Calculated properties

According to PBE0, Eu3S9Sb4 (Pnma, #62) has a computed band gap of 1.5 eV. At the DFT (r2SCAN) level, Al2Li3 (R-3m, #166) shows an atomization energy per atom of 2.58 eV/atom. According to HSE06+D3, xenotime terbium orthophosphate (remark: of the electrons alone, at long wavelengths) has a refractive index (RI) of 1.74 and an optical birefringence of 0.0952. As measured, it has a refractive index of 1.866 (at 589 nm, along c). According to MACE-MPA-0 (a learned potential that was trained on PBE), at its own relaxed structure and not DFT's, C15 YIr2 (Fd-3m) has a formation energy per atom of -0.8 eV/atom. Experiment gives YIr2 (Fd-3m) a formation enthalpy of -178.2 kJ/mol, or -0.6156 eV/atom (powder, direct synthesis calorimetry at 1473 K). According to hybrid DFT (HSE06), Li2ZnSnSe4 (Pc) has an average volume per atom of 25 Å³ per atom. In experiments on it, the volume is 24.45 Å³/atom (296 K, diffraction). At the SCAN level, PtTe (R-3m, #166) shows a longitudinal velocity of sound of 2.85 km s⁻¹, a S-wave velocity VS of 1.54 km s⁻¹ and a T_Debye of 173 K. At the revTPSS level, L21 Co2GeMn shows a formation energy per atom of -0.4 eV/atom. As measured, it has a formation enthalpy of -127 kJ/mol (give or take 0.031, at 298 K, by direct synthesis calorimetry). At the RPBE level, zircon-type terbium vanadate (remark: 4f levels left out) shows a computed minimum direct band gap of 2.93 eV. According to revTPSS, Bi2Mo3O12 (P21/c) has a formation energy per atom of -1.7 eV/atom. At the SCAN, Reuss's bound, as under hydrostatic pressure level, rhombohedral Bi2Se3 (R-3m) shows a bulk modulus B of 21 GPa. Measurements on it find a bulk modulus of 53 GPa (rhombohedral tetradymite, 300 K, high-pressure powder XRD). According to rVV10, CsCl-type TlBr (Pm-3m) has a formation energy per atom of -0.9 eV/atom. Measurements on TlBr (Pm-3m) find a formation enthalpy of -173.2 kJ/mol (298.15 K). According to DFT-PBEsol, Ag2MoI4O14 (C2/c) has a unit-cell parameter a of 12.210 Å, a lattice constant b of 5.664 Å, a unit-cell edge length c of 17.325 Å and a β of 98.69 degrees.